Simulation summary

We ran HSE06 hybrid DFT on VMg4O5 (I4/m, no. 87) and found that its calculated energy band gap is 3.25 eV. We ran HSE06 hybrid DFT on bowieite (Rh2S3) and found that its calculated energy band gap is 1.15 eV. In experiments on it, the band gap is 0.8 eV (300 K, thermal activation).